Calculations on the copper(II) pyrovanadate(001) surface in C2 with r2SCAN+U+rVV10 yield a surface energy γ of 0.23 J/m^2.
With DFT-r2SCAN, we obtain for WNi2P4 in P-6m2 a magnetic moment of 0.00 μB/atom.
With DFT-PBEsol, we obtain for AsPt₄Si₃ in P2₁ a B0 of 155 GPa.
With DFT-r2SCAN, we obtain for the (101) surface of MoO2 in I41/a a r²SCAN adsorption energy E_ads of molecularly adsorbed H₂ of -0.29 eV.
With DFT-HSE06, we obtain for strontium monogermanide in P2₁/c a calculated direct gap Eg^dir of 0.85 eV and a calculated electronic band gap Eg with SOC included of 0.60 eV.
Calculations on the Ba₃O₁₂Ru₂(001) surface in C2/m with DFT-r2SCAN yield an ionization potential (IP) of 3.42 eV.
With DFT-HSE06, we obtain for BaCu₂F₂SeSrTe in P4/nmm a calculated energy gap of 1.98 eV.
Calculations on LiBeB5As in C2/m with DFT-HSE06 yield a calculated energy gap of 3.02 eV.
With the study of a defect in HSE06 (with r2SCAN's lattice and size correction), we obtain for a missing nitrogen atom in Al₄BeGeN₆ in P2₁ an EC − ED (HSE06) of 1.80 eV, a defect acceptor charge transition level (CTL) relative to EV from the HSE06 hybrid functional of 3.95 eV and a deepest defect transition level measured from the nearer of the VBM and CBM (HSE06) of 1.80 eV.
Experiment gives Li3SbO4 (P2/c) a volume of 9.49 Å³/atom (293 K, diffraction). With DFT-r2SCAN, we obtain for Li3SbO4 in I-43m a V/N of 9.4 Å³/atom.
With DFT-r2SCAN, we obtain for HfNi₇ in Fm3̄m a B0 of 199 GPa.
Calculations on F₂Mg₃O₁₂Ta₄ in P3 with DFT-r2SCAN yield a B0 of 141 GPa.